Simulation summary

r²SCAN+rVV10 predicts that alpha-GeSe (P = 2 GPa) has a volume of 22.3 Å³/atom. When GeSe (Pnma) at ambient pressure is measured, the volume is 22.91 Å³/atom (diffraction).
DFT (PBEsol) predicts that Pd2LaCaAs2 [P-3m1, trigonal] (under biaxial strain of -1.5% in the (0001) plane) has a volume of 20.9 Å³/atom.
rev-vdW-DF2 predicts that MnS2 [P63mc] has a volume of 17.4 Å³/atom. Measurements on MnS2 (Pa-3) find a volume of 18.76 Å³/atom (diffraction).
hybrid DFT (HSE06) predicts that Pb3HgZn3S7 [R3m] has a volume of 26.6 Å³/atom.
LAK gives SiC [P-4m2, tetragonal] a volume of 10.6 Å³/atom. Experimentally, SiC (51-layer polytype, R3m) has a volume of 10.34 Å³/atom (diffraction).
EAM (force field) gives PtPd3 [Cmmm] a volume of 14.6 Å³/atom.
DFT (r2SCAN) predicts that CoPt7 [Fm-3m] has a volume of 15.0 Å³/atom.
r²SCAN+rVV10 gives C16H8Se3 [P212121, orthorhombic] a volume of 11.6 Å³/atom.
hybrid DFT (HSE06) predicts that InB3N4 [Amm2, orthorhombic] (under biaxial strain of -0.75% in the (010) plane) has a volume of 9.6 Å³/atom.
DFT (r2SCAN) predicts that Mo8Nb [I4/mmm, tetragonal] has a volume of 15.9 Å³/atom.
DFT (PBEsol) predicts that PdMg2 [Fm-3m, cubic] has a volume of 20.3 Å³/atom.
EAM (force field) gives Cu3Co5 [R-3m, rhombohedral] a volume of 11.4 Å³/atom.
PET-MAD-S 1.6 (machine-learned potential) predicts that Mg5Pt3 [Cmmm] has a volume of 16.5 Å³/atom.
DFT (PBEsol) gives NbTl2CsS4 [I-42m, tetragonal] a volume of 29.9 Å³/atom.
DFT (PBEsol) predicts that Cd3Zn2Se3Te2 [R3m, rhombohedral] has a volume of 28.1 Å³/atom.
DFT (PBEsol) predicts that CdSr3O4 [Pm-3m, cubic] has a volume of 15.9 Å³/atom.